First-principles data

Within vdW-DF-C09, Ga7As6Sb (R3m) (remark: doubtful: it includes the strain energy of another functional's geometry) is found to have an E_form of -0.3 eV atom⁻¹. C26H8Br2F14N2O4 (P-1) (P = 0.5 GPa) was studied in r2SCAN+rVV10, where its atomic volume equals 11 Å³ per atom. Experimentally, C26H8Br2F14N2O4 (P-1) at ambient pressure has a volume of 11.57 Å³/atom (100 K, diffraction). tetragonal WO3 (P4/nmm) ([001], [100] shear strain component = +2.25%) was studied in HSE06 (remark: doubtful: two programs disagree under PBEsol), where its average nearest-neighbour interatomic distance equals 1.816 angstrom, its shortest W–neighbor distance in the first coordination shell equals 1.740 angstrom and its longest W bond length in the first coordination shell equals 2.215 angstrom. Sc3InAlN5 (R3m) (+1.5% biaxial strain in the (10-10) plane, other dimensions held) was studied in PET-MAD-S 1.6 (machine-learned potential), where its strain energy Es equals 7.686 meV atom⁻¹ and its average in-plane stress (tensile positive) equals 7.218 GPa. Within MACE-MPA-0 (machine-learned potential), GaHf4GeC2 (P-6m2) (remark: without LO-TO splitting) is found to have an ω_max(Γ) of 452 cm-1. Nb2PdTe6 (C2/m) (uniaxial ε_[010] = -4.5%, ε⊥ = 0) was studied in r2SCAN+rVV10, where its average nearest-neighbour interatomic distance equals 2.712 angstrom, its shortest Pd–neighbor distance in the first coordination shell equals 2.626 angstrom and its longest Pd bond length in the first coordination shell equals 2.646 angstrom. SnAl7Ir2Ba2 (P2/m) was studied in MACE-MPA-0 (machine-learned potential), where its E_form equals -0.4 eV atom⁻¹. BaSrAgAs (F-43m) was studied in HSE06, where its E_form equals -0.8 eV atom⁻¹. Within r2SCAN+D3(BJ), ZrHf4S8Te2 (C2/m) (P = 1 GPa) is found to have a longest Te bond length in the first coordination shell of 2.857 angstrom and a ΔV/V of -4.220 %. Within rev-vdW-DF2, TlCuSe (P4/nmm) (remark: doubtful: the gap is so narrow that the bands may be crossed or inverted) is found to have a calculated bandgap of 0.0 eV. Experiment gives TlCuSe (P4/nmm) a band gap of 0.56 eV (polycrystal, doped, Arrhenius fit of Hall carrier density). BiLa2As (P4/mmm) (P = 1.5 GPa) was studied in r2SCAN+rVV10, where its calculated bandgap equals 0.0 eV. Within r2SCAN+rVV10, InLaH6 (R-3m) is found to have a density of states within about 0.2 eV of the Fermi energy of 0.088 states/eV per atom. Within LDA, InSbTe3 (P3m1) is found to have a density of states within about 0.2 eV of the Fermi energy of 0.142 states/eV per atom. Within r2SCAN+D4, C2H5F6N2Sb (P21/c) is found to have an E_form of -1.3 eV atom⁻¹. PdCrP (P-62m) (collinear up-up-down state) was studied in OFR2, where its density of states within about 0.2 eV of the Fermi energy equals 0.630 states/eV per atom, its spin polarisation in the vicinity of the Fermi level equals -7.81 %, its largest atomic spin magnetic moment equals 3.137 μB and its ΔE relative to the FM-initialised state equals 184.1 meV per Cr atom. LiBGeS4 (I-4) (I-4 site ordering, fraction of unlike pairs = 78%) was studied in evGW0@r2SCAN, where its calculated bandgap equals 3.2 eV. Within HSE06, Co4YBaP4 (P4/mmm) (P = 3 GPa) is found to have an elastic stiffness coefficient c33 of 189.0 GPa, an elastic stiffness coefficient c44 of 91.97 GPa, a Poisson's ratio (Voigt–Reuss–Hill average) of 0.216, a longitudinal wave speed cL in a polycrystal of 6.412 km s⁻¹, a speed of sound (shear waves, polycrystal) of 3.861 km s⁻¹ and a θD from elastic constants of 517.2 K. Within LDA+U, AgNCO (Cm) is found to have an electron effective mass of 1.10 mₑ. Within PBEsol, Li3Nb4 (P6/mmm) is found to have a density of states within about 0.2 eV of the Fermi energy of 1.038 states/eV per atom. Within r2SCAN+rVV10, Sc2SeTe2 (R-3m) is found to have an elastic stiffness coefficient c33 of 44.73 GPa, an elastic stiffness coefficient c44 of 14.54 GPa and a Poisson's ratio (Voigt–Reuss–Hill average) of 0.221. CdLuCsTe3 (Cmcm) was studied in r2SCAN, where its calculated lowest direct bandgap equals 1.932 eV. Within PBEsol, Zr3SnPb2O9 (P4/mmm) (remark: doubtful) is found to have an electron effective mass of 0.26 mₑ. Within r2SCAN, NiPd3Ti2Ge3 (Amm2) (-1.5% (001) biaxial strain) is found to have a density of states within about 0.2 eV of the Fermi energy of 0.852 states/eV per atom, a strain energy Es of 5.311 meV atom⁻¹ and an average in-plane stress (tensile positive) of -3.678 GPa. Co5Mn4 (I4/mmm) was studied in PBEsol, where its elastic stiffness coefficient c13 equals 109.1 GPa, its elastic stiffness coefficient c33 equals 206.2 GPa, its elastic stiffness coefficient c44 equals 139.0 GPa, its largest atomic spin magnetic moment equals 2.301 μB, its Poisson's ratio (Voigt–Reuss–Hill average) equals 0.232 and its longitudinal wave speed cL in a polycrystal equals 5.608 km s⁻¹. AuZn (P4/mmm) (at the lattice parameters of TaAu) was studied in HSE06, where its elastic stiffness coefficient c13 equals 63.22 GPa, its elastic stiffness coefficient c33 equals 78.04 GPa, its elastic stiffness coefficient c44 equals 16.69 GPa, its Poisson's ratio (Voigt–Reuss–Hill average) equals 0.415, its longitudinal wave speed cL in a polycrystal equals 2.727 km s⁻¹ and its speed of sound (shear waves, polycrystal) equals 1.042 km s⁻¹. PbP2O6F2 (P-3) was studied in r2SCAN+D3(BJ), where its density ρ equals 4.440 g/cm³, its average nearest-neighbour interatomic distance equals 1.578 angstrom, its unit cell dimension a equals 5.050 angstrom, its lattice parameter c equals 6.827 angstrom and its mean Pb-site bond distance (CN = 6) equals 2.140 angstrom. Ni7Re (Fm-3m) was studied in PBEsol+SOC, where its magnetic moment per atom equals 0.2 μB/atom. Within HSE06, PtFe7 (Pmmm) is found to have a magnetic moment per atom of 2.7 μB/atom. Within PET-OMAD-S (machine-learned potential), ZnPt5 (P4/mmm) is found to have an atomic volume of 15 Å³ per atom. Within v2-sregTM, CoV (Pm-3m) (ε_[111] = -1.5%, uniaxial) is found to have a magnetic moment per atom of 1.0 μB/atom. Within PET-MAD-S 1.6 (machine-learned potential), Pb2SnS2Te (P3m1) is found to have a Hill shear modulus of 23.86 GPa, a VRH Young's modulus of 61.62 GPa, an elastic stiffness coefficient c11 of 77.86 GPa, an elastic stiffness coefficient c12 of 30.78 GPa, an elastic stiffness coefficient c13 of 39.00 GPa and an elastic stiffness coefficient c33 of 69.07 GPa. Ni5Fe2Nb (I4/mmm) (at the lattice parameters of CrFe2Ni5) was studied in SCAN+rVV10, where its magnetic moment per atom equals 0.8 μB/atom.